Calculated properties

Crystal  Symmetry  Case  Functional  Calculated smallest valence-to-conduction band gap at the same k-point [eV]  Strain energy [meV atom⁻¹]  Direction-averaged in-plane stress σip (positive for tension) [GPa]  experiment
Pb2SeTe  R-3m  -1.5% biaxial strain in the (0001) plane  HSE06  0.923  3.179  -1.080  unstrained PbSe0.5Te0.5 (alloy, Fm-3m): band gap 0.3 eV (300 K, optical gap)